[HSE06] Ru3CuAl4 (space group Pmmm), neutral vacancy on the ruthenium sublattice (V_{Ru}) (14-fold site), 32-atom cell: DOS within ~0.4 eV of E_F = 0.232 states/eV per atom
[HSE03] BaMg2MnSe4 (space group Cmcm), neutral vacancy on the selenium sublattice (V_{Se}) (next to 3 Mg and 1 Mn), 32-atom cell: theoretical largest E_g near the Fermi energy = 1.576 eV, theoretical E_gap (HOMO-LUMO) = 1.576 eV, net spin magnetization integrated over the cell = 0.000 Bohr magnetons, max. atomic spin moment m_s = 4.597 Bohr magnetons
[HISS] Mo3Ru2Ni (11-20) surface (space group P-6m2), 5.4 Å film: E_vac − E_F = 4.4 eV
[optPBE-vdW] BaPt4Si4 (space group I4/m), (100) surface, 16.9 Å film: E_vac − E_F = 4.4 eV
[HSE06] CuTaO3 (space group C2/m), vanadium atom occupying a tantalum lattice site (site 1 of 2), 12.5% V: theoretical largest E_g near the Fermi energy = 1.941 eV, theoretical E_gap (HOMO-LUMO) = 1.941 eV [observed: undoped CuTaO3 (R-3c): band gap = 2.23 eV (powder, diffuse reflectance)]
[PBEsol] MoMn2B4 (space group Immm), neutral vacancy on the boron sublattice (V_{B}) (9-fold site), 35-atom cell, from the pure elements: defect formation enthalpy ΔH_f = 1.7 eV
[r2SCAN-L] Ni2HfGe2 (space group P4/nmm) (remark: doubtful: it includes the strain energy of another functional's geometry): E_f = -0.4 eV per atom
[r2SCAN+D3(BJ)] double perovskite Sr2AlTaO6 (space group Fm-3m), Cd substituting for Ta, 1 in 4: net spin magnetization integrated over the cell = 3 Bohr magnetons, max. atomic spin moment m_s = 0.297 Bohr magnetons
[MS-B86bl] AlB5N6 (space group P3m1), silicon atom occupying a boron lattice site (Si_{B}) (site 3 of 5), 5% Si: net spin magnetization integrated over the cell = 1 Bohr magnetons, max. atomic spin moment m_s = 0.092 Bohr magnetons
[N12] Ag4CuAl3 (110) surface (space group P2/m), 4.9 Å film (remark: doubtful: it includes the strain energy of another functional's geometry): γ_surf = 0.9 J m⁻²
[r2SCAN+D4] K2HSBr (010) surface (space group P21/m), 7.2 Å film: EA = 1.3 eV
[PET-MAD-S 1.6 (machine-learned potential)] BeZnSn2As4 (100) surface (space group I-4), 5.7 Å film: γ_surf = 0.8 J m⁻²
[PET-MAD-S 1.6 (machine-learned potential)] Sc5ZrAg4 (space group P4/mmm): atomic volume = 21 A^3/atom
[MS-PBEl] Sr2CaAu (100) surface (space group Pnma), 11.9 Å film (remark: doubtful: it includes the strain energy of another functional's geometry): γ_surf = 0.5 J m⁻²
[PBEsol] SrCuIn3 (space group I4mm): bulk elastic modulus = 54 GPa
[PBEsol] Ca2Ag5Zn5 (space group Pmmm), yttrium atom occupying a calcium lattice site (Y_{Ca}) (next to 10 Ag and 8 Zn), 1 in 4: DOS within ~0.4 eV of E_F = 0.450 states/eV per atom
[HISS+SOC] Hg3ZnS4 (010) surface (space group Cm), 10.1 Å film: IP = 6.5 eV
[r2SCAN+D3(BJ)] Li2HCl (11-20) surface (space group R-3m), 11.6 Å film: EA = 1.4 eV
[r2SCAN+rVV10] Pb3SnSe2Te2 (space group P4mm), neutral vacancy on the tellurium sublattice (V_{Te}) (next to 6 Pb), 32-atom cell: mean outward relaxation of the nearest neighbours around the defect = -0.160 Å, greatest distance moved by any host atom = 0.301 Å
[PET-OMat-S (machine-learned potential)] Hf4CoBi2 (space group C2/c), ruthenium atom occupying a cobalt lattice site (Ru_{Co}), 1 in 4: substitution energy = -0.4 eV
[r2SCANh] CsRb3Zn2Sn2 (space group Pm): theoretical largest E_g near the Fermi energy = 1.107 eV, theoretical E_gap (HOMO-LUMO) = 1.107 eV
[PBEsol] CsCl-type YAl, neutral vacancy on the aluminum sublattice (V_{Al}), 32-atom cell, Al-rich: defect formation enthalpy ΔH_f = 1.4 eV
[r2SCAN+D3(BJ)] In2Sb2Se3Te3 (space group C2/m): average interlayer spacing = 9.931 Å
[PBEsol+DMFT] V5Se4 (space group I4/m): largest screened d-shell local moment in the paramagnetic phase = 0.379 Bohr magnetons, maximum short-time (τ = 0) d-shell moment = 1.938 Bohr magnetons, quasiparticle mass enhancement factor m*/m_b = 1.419